Compound & Symmetry & Method & Result & measured \\
\hline
Cu$_{3}$BiBa$_{2}$O$_{6}$ & P4/mmm & HSE & calculated direct gap E$_{g}$^dir 2.29 eV & - \\
PdSeS & P2$_{1}$2$_{1}$2$_{1}$ & HSE & calculated direct gap E$_{g}$^dir 1.54 eV; calculated E$_{gap}$ with SO coupling 0.81 eV & PdSeS (alloy, Pbca): band gap = 0.65 eV \\
AlRb$_{6}$As$_{3}$ & P2$_{1}$/m & HSE & calculated direct gap E$_{g}$^dir 1.05 eV; calculated E$_{gap}$ with SO coupling 0.91 eV & - \\
Fe$_{2}$SbBr$_{8}$ & C2/m & HSE & calculated direct gap E$_{g}$^dir 0.55 eV; calculated E$_{gap}$ with SO coupling 0.44 eV & - \\